Crystal  Space group  Theory  Remark  Computed bandgap [eV]  measured
monoclinic Tl2TeO3  #14  DFT-HSE06  -  3.10  -
Pt12In3Bi  P4/mmm  DFT-HSE06  -  0.00  -
AgPbPuO5  C2/c  DFT-HSE06  -  2.04  -
monoclinic CuMnScSe3  #11  DFT-r2SCAN  -  0.48  -
rhombohedral FeF3  R-3c  DFT-HSE06  -  5.45  -
monoclinic NaPu5Cl12  #12  DFT-HSE06  -  0.00  -
orthorhombic Sr3WO5Cl2  #63  DFT-HSE06  -  5.13  -
MoCoSi  Pnma  DFT-r2SCAN  -  0.00  -
Li3Sb  Fm-3m  DFT-HSE06  -  1.19  band gap = 1.25 eV (β)
Pt3AgB  P-6m2  DFT-r2SCAN  -  0.00  -
tetragonal Tl2HgCl2F2  #139  DFT-HSE06  -  2.98  -
triclinic ZnNbF6  #2  DFT-HSE06  -  2.19  -
rhombohedral CoTiO3  #148  DFT-HSE06  -  3.67  band gap = 2.88 eV (powder, diffuse reflectance)
monoclinic TlHgO(PO4)  #15  DFT-HSE06  -  2.20  -
monoclinic Pb3BrCl5  #12  r2SCAN+rVV10  -  3.28  -
tetragonal CdMnGa4S8  #81  DFT-HSE06  -  3.36  -
cubic Cs2PbMgI6  #225  DFT-HSE06  -  2.80  -
Pa4CmO10  R-3m  DFT-HSE06  -  0.00  -
triclinic C16H18O6  #2  DFT-HSE06  -  3.07  -
trigonal LaGeI  #164  r2SCAN+rVV10  -  0.00  -
monoclinic Co5Pt7  #8  DFT-r2SCAN  -  0.00  -
CeCuInS3  Cmcm  DFT-HSE06  -  1.02  -
triclinic CrSn2O5  #2  DFT-HSE06  -  0.13  -
tetragonal Cs3SnF7  #127  DFT-HSE06  -  5.88  -
monoclinic ZrTaRu2Si2  #6  DFT-r2SCAN  -  0.00  -
rhombohedral Bi6SiTe10  #166  DFT-HSE06  -  0.91  -
cubic Y3Ru3InGa8  #221  DFT-r2SCAN  -  0.00  -
rhombohedral Li4ErY3Se8  #166  DFT-HSE06  4f levels left out  2.39  -
trigonal AgNbF6  #163  DFT-HSE06  -  4.47  -
monoclinic CeSeCl  #14  r2SCAN+rVV10  -  0.89  -
tetragonal Rb2TlZn2F7  #139  DFT-HSE06  -  5.46  -
monoclinic Rb2PmPuTe4  #10  r2SCAN+rVV10  4f levels left out  0.76  -